DFT results

TaWN2 (space group #156) by revPBE => theoretical band gap 0.00 eV
chalcopyrite magnesium germanium diphosphide by HSE06@PBE => theoretical band gap 2.10 eV [experiment: MgGeP2 (sphalerite, F-43m): band gap 2.0 eV]
gallium monotelluride, nanosheet, bilayer, 180° twist, Te above a hollow site by r2SCAN+rVV10 => theoretical band gap 1.12 eV
YPtZn (space group I4mm) by PW91+SOC => theoretical band gap 0.00 eV
BaCdBiF (space group #129) by HSE06+D3(BJ)-ATM => theoretical band gap 0.81 eV
MoWS3Se (space group P3m1), 1 + 1 superlattice by PBE0@PBE => theoretical band gap 1.86 eV
Al2SeS, nanosheet, bilayer, 0° twist, Se atop S by HSE06 hybrid DFT => theoretical band gap 2.55 eV
SnBiSbTe4, nanosheet, bilayer, 180° twist, Te on top of Sb by HSE06@PBE => theoretical band gap 0.73 eV
vacancy-ordered double perovskite cesium hexabromostannate(IV) by r2SCAN meta-GGA => theoretical band gap 1.82 eV
AlGaO3 (space group #8), superlattice with 1/1 periodicity by GW (G0W0 from PBE) => theoretical band gap 5.82 eV [experiment: AlGaO3 (alloy, R-3c): band gap 6.45 eV (film, XPS energy-loss onset)]
WMoSe2Te2 (space group P3m1) by HSE06@PBE => theoretical band gap 0.98 eV
WSeTe, sheet, two layers, turned 180°, Te over a hollow by HSE06@PBE => theoretical band gap 1.37 eV